* In6NP5 (C222): DFT (PBEsol) computed band gap 0.00 eV
* AsCdGeP (I212121): HISS computed band gap 1.58 eV
* tetragonal Ba2O6TaY: DD-r2SCANH computed band gap 6.09 eV [experiment: Ba2O6TaY (Fm-3m): band gap = 4.6 eV (powder, diffuse reflectance)]
* Al4AuPd2 (Cmmm): DFT (r2SCAN) computed band gap 0.00 eV
* InLa2Zn (Pmm2): DFT (r2SCAN) computed band gap 0.00 eV
* GaNiZn (Amm2): HSE12s computed band gap 0.00 eV
* AlB2N2P (I-4m2): DFT (PBEsol) computed band gap 0.84 eV
* HfMoTaW (F-43m): hybrid DFT (HSE06) computed band gap 0.00 eV
* CaTl2O2 (R-3m): OFR2 computed band gap 1.82 eV
* Rb2SnMg2Te4 (C2/m): hybrid DFT (HSE06) computed band gap 1.66 eV
* BaHfN2O8 (C2/m): hybrid DFT (HSE06) computed band gap 5.08 eV
* HfMgN2 (R-3m): r2SCANh computed band gap 2.25 eV